Computed values

PBE run on HfVN2 (space group P4/mmm), -3.6% uniaxial strain along [100], other dimensions held (remark: not the ground state) finished: density of states within about 0.2 eV of the Fermi level = 0.675 states/eV per atom, mean Fermi velocity = 3.926 10⁵ m/s, spin polarisation near the Fermi level = 44.21 %, largest spin moment on one atom = 1.153 μB, uniaxial stress, positive in tension = -18.22 GPa
LDA run on B3PSb2 (space group P3m1), -1% biaxial strain in the (0001) plane finished: electron effective mass = 0.32 m_e
PBEsol run on InV2C (space group P6_3/mmc), [1-100] axis strained uniaxially by +3% finished: density of states within about 0.2 eV of the Fermi level = 0.685 states/eV per atom, energy relative to the unstrained cell = 9.808 meV/atom, uniaxial stress, positive in tension = 7.744 GPa
PBEsol run on CoRh (space group Pm-3m) finished: magnetic moment = 1.58 μB/atom
PBEsol run on Al2Ti5C3 MAX phase finished: lattice constant a = 3.047 Å, lattice constant c = 48.18 Å, density = 4.236 g/cm³, mean distance to the nearest neighbour = 2.243 Å, shortest distance from C to its first shell of neighbours = 2.058 Å, longest distance from C to its first shell of neighbours = 2.176 Å [lab value: a = 3.064, c = 48.23 Å (powder, X-ray diffraction)]
LDA run on In4S5Se (space group C2), [100] axis strained uniaxially by +1% finished: longest distance from In to its first shell of neighbours = 2.734 Å, mean transverse strain = -0.368 %
PBE run on TaZrSi2 (space group Pmmm), 12 GPa finished: lattice constant a = 3.679 Å, lattice constant b = 3.750 Å, lattice constant c = 4.558 Å, density = 8.668 g/cm³, mean distance to the nearest neighbour = 2.627 Å, shortest distance from Ta to its first shell of neighbours = 2.627 Å
AM05 run on Bi2MnS4, two-dimensional structure finished: largest spin moment on one atom = 4.462 μB
vdW-DF-C09 run on Ti7ZrN8 (space group C2/m), under biaxial strain of +1% in the (001) plane finished: density of states within about 0.4 eV of the Fermi level = 0.397 states/eV per atom
PET-MAD-S 1.6 (machine-learned potential) run on B4P2AsSb (space group Cm) finished: elastic Debye temperature = 703.0 K
PET-OMat-S+D3(BJ) (machine-learned potential) run on Zn5MgO6 (space group P3m1), +2% equibiaxial strain in (0001), other strain components zero finished: energy relative to the unstrained cell = 8.567 meV/atom, mean in-plane stress, positive in tension = 5.532 GPa
MACE-MPA-0 (machine-learned potential) run on Cu4PdNiSn2 (space group Pmm2), -2% biaxial strain in the (001) plane finished: volume = 14.2 Å³/atom
LDA run on PbMgLi2 (space group P6_3/mmc) (remark: doubtful: it includes the strain energy of another functional's geometry) finished: formation energy = -0.29 eV/atom
LDA run on BiSbSe2Te (space group R3m) (remark: doubtful: the gap is so narrow that the bands may be inverted) finished: electron effective mass = 0.10 m_e
PBE run on Ti2Na2Sb2O (space group I4/mmm) finished: lattice constant a = 4.148 Å, lattice constant c = 16.87 Å, density = 4.592 g/cm³, mean distance to the nearest neighbour = 2.602 Å, shortest distance from Sb to its first shell of neighbours = 2.903 Å, longest distance from Sb to its first shell of neighbours = 3.568 Å [lab value: a = 4.144, c = 16.561 Å (anti-K2NiF4 type)]
PBE run on ZnMgO2 (space group R-3m), [0001] axis strained uniaxially by +1.2% finished: lattice constant a = 3.034 Å, lattice constant c = 14.99 Å, density = 5.073 g/cm³, mean distance to the nearest neighbour = 2.139 Å, shortest distance from Mg to its first shell of neighbours = 2.126 Å, longest distance from Mg to its first shell of neighbours = 2.126 Å